DFT results

At the PET-OMAD-S (machine-learned potential) level, Ni₂Si (dinickel silicide) in Pnma, orthorhombic (ε_[001] = -0.5%, uniaxial) shows a cell volume per atom of 10.6 A^3/atom. Experimentally, unstrained Ni2Si (Pnma) has a volume of 10.87 Å³/atom (diffraction).
According to PET-OMat-S (machine-learned potential), MnFe₂CoNi₁₂ in R-3m, rhombohedral has a cell volume per atom of 11.0 A^3/atom.
According to DFT (PBE), Ti₂W₂AlC₃ in P3m1, trigonal (ε_[0001] = +1%, uniaxial) has a cell volume per atom of 12.1 A^3/atom.
According to rigid-ion Morse (force field), BaSrZr₂O₆ in P4/mmm, tetragonal (at 8 GPa) has a cell volume per atom of 14.0 A^3/atom.
According to PET-OMat-S (machine-learned potential), blue gold (AuIn₂) has a cell volume per atom of 24.5 A^3/atom. In experiments on AuIn2 (Fm-3m), the volume is 22.91 Å³/atom (diffraction).
According to SevenNet-l3i5 (machine-learned potential), TaZr₂C₃ in P-6m2, hexagonal has a cell volume per atom of 14.8 A^3/atom.
According to PET-MAD-S 1.6 (machine-learned potential), SnSi₄Ge₅ in I-4, tetragonal (ε_[001] = -0.5%, uniaxial) has a cell volume per atom of 22.6 A^3/atom.
At the r2SCAN meta-GGA level, cubic caesium tin bromide shows a cell volume per atom of 39.9 A^3/atom.
At the DFT (PBE) level, L12 Fe₃Pt in Pm-3m, cubic (+2% biaxial strain parallel to (001)) shows a cell volume per atom of 13.0 A^3/atom. As measured, unstrained Fe3Pt (Pm-3m) has a volume of 12.97 Å³/atom (diffraction).
According to r2SCAN meta-GGA, La₃Al in Pm-3m, cubic has a cell volume per atom of 31.0 A^3/atom.
According to r2SCAN meta-GGA, Cd₂SSe in P-4m2, tetragonal has a cell volume per atom of 27.1 A^3/atom.
According to PET-MAD-S 1.6 (machine-learned potential), In₂Sb₂Se₃Te₃ in Imm2, orthorhombic (ε_[001] = -3%, uniaxial) has a cell volume per atom of 28.2 A^3/atom.
According to PET-MAD-S 1.6 (machine-learned potential), In₂GaAsSb₂ in C2, monoclinic (remark: doubtful: it relaxed to a cell whose proportions differ from the given one's by over 8%) has a cell volume per atom of 24.8 A^3/atom.
At the DFT (PBEsol) level, TaMoCo₄ in F-43m, cubic shows a cell volume per atom of 12.0 A^3/atom.
According to PET-MAD-S 1.6+D3(BJ) (machine-learned potential), zinc-blende hafnium(IV) carbide (at 12 GPa) has a cell volume per atom of 14.7 A^3/atom.
According to DFT (PBE), rock-salt GaN in Fm-3m has a cell volume per atom of 9.8 A^3/atom. As measured, GaN (P63mc) has a volume of 11.52 Å³/atom (diffraction).
At the PET-OMat-S (machine-learned potential) level, ZrSiC₂ in P3m1, trigonal shows a cell volume per atom of 13.5 A^3/atom.
At the r2SCAN meta-GGA level, Ba₃CaBr₈ in Pm-3m, cubic shows a cell volume per atom of 36.3 A^3/atom.
According to TPSS, naquite (iron monosilicide) (-1% biaxial strain parallel to (111)) has a cell volume per atom of 10.6 A^3/atom.
According to DFT (PBEsol), Ag₂In₂SnSb in P-4m2, tetragonal has a cell volume per atom of 24.4 A^3/atom.
According to rev-vdW-DF2, In2NP in P-6m2 has a cell volume per atom of 24.9 A^3/atom.
At the DFT (PBEsol) level, Mn4Fe4CO in Pmmm shows a cell volume per atom of 10.7 A^3/atom.
At the PET-MAD-S 1.6 (machine-learned potential) level, MgCu₂SnTe₄ in I-4, tetragonal shows a cell volume per atom of 30.0 A^3/atom.
According to DFT (PBEsol), ZrAlFe4 in Pmma (spins ferromagnetic) has a cell volume per atom of 12.9 A^3/atom.
At the PET-MAD-S 1.6 (machine-learned potential) level, Pb4Cd4S7Se in Cm (-1.2% uniaxial strain along [001]) shows a cell volume per atom of 28.8 A^3/atom.
At the SevenNet-l3i5 (machine-learned potential) level, hcp aluminium (-1.6% biaxial strain parallel to (0001)) shows a cell volume per atom of 16.3 A^3/atom. When unstrained Al (Fm-3m) is measured, the volume is 16.41 Å³/atom (diffraction).
According to r2SCAN meta-GGA, Ru₂IrNiSi₈ in P2/m, monoclinic has a cell volume per atom of 14.5 A^3/atom.
According to DFT (PBEsol), AgCuAl₃ in P2/m, monoclinic has a cell volume per atom of 16.2 A^3/atom.
At the PBE+D3(BJ) level, MoOS in P4/nmm, tetragonal shows a cell volume per atom of 13.4 A^3/atom.
According to MACE-MPA-0 (machine-learned potential), Pb₄FeRuTa₂O₁₂ in I4/mmm, tetragonal (ε_[100] = -3%, uniaxial) has a cell volume per atom of 13.2 A^3/atom.
According to rev-vdW-DF2, Sn₄S₇Se in P3m1, trigonal has a cell volume per atom of 23.4 A^3/atom.
At the RPBE level, rhombohedral BaTiO3 in R3m shows a cell volume per atom of 14.0 A^3/atom. In the lab, BaTiO3 (R3m) shows a volume of 12.85 Å³/atom (diffraction).